Simulation summary

With r²SCAN, we obtain for Ti2GaGe3 (C222) a G of 82 GPa and a Young's modulus (Y) of 200 GPa.

Calculations on Hf3TiN4 (R-3m) with r²SCAN yield a G of 175 GPa and a Young's modulus (Y) of 434 GPa.

With r²SCAN, we obtain for SrIn (Pm-3m) a G of 19 GPa and a Young's modulus (Y) of 46 GPa.

With r²SCAN, we obtain for YNi2Al5 (Immm) a G of 68 GPa and a Young's modulus (Y) of 169 GPa.

With r²SCAN+rVV10, we obtain for NaH3Se2O6 (P21/c) a G of 16 GPa and a Young's modulus (Y) of 41 GPa.

With r²SCAN+rVV10, we obtain for Ag2GeTe3 (Imm2) a G of 13 GPa and a Young's modulus (Y) of 35 GPa.

With r²SCAN, we obtain for Zr5N2 (C2/c) a G of 74 GPa and a Young's modulus (Y) of 192 GPa.

With r²SCAN+rVV10, we obtain for Ga3AlP4 (I-42m) a G of 56 GPa and a Young's modulus (Y) of 139 GPa.

Calculations on HfFeAl (Amm2) with r²SCAN yield a G of 88 GPa and a Young's modulus (Y) of 216 GPa.

With r²SCAN, we obtain for orthorhombic MnCoSi (Pnma) a G of 93 GPa and a Young's modulus (Y) of 236 GPa.

Calculations on V5Se4 (I4/m) with GGA-PBEsol yield a G of 72 GPa and a Young's modulus (Y) of 181 GPa.

Calculations on CdBeS2 (I-42d) with r²SCAN yield a G of 35 GPa and a Young's modulus (Y) of 91 GPa.

Calculations on B19 WIr (Pmma) with r²SCAN yield a G of 195 GPa and a Young's modulus (Y) of 496 GPa.

Calculations on RbY(SeO3)2 (Pnma) with r²SCAN+rVV10 yield a G of 19 GPa and a Young's modulus (Y) of 46 GPa.

With r²SCAN, we obtain for θ-TaN (P-6m2) a G of 258 GPa and a Young's modulus (Y) of 625 GPa. In experiments on TaN (hcp), the Young's modulus is 575.6 GPa.

Calculations on Ti3AlC (Pm-3m) with r²SCAN yield a G of 109 GPa and a Young's modulus (Y) of 267 GPa. Measurements on Ti3AlC (Pm-3m) find a shear modulus of 83.4 GPa (powder) and a Young's modulus of 208.9 GPa (powder).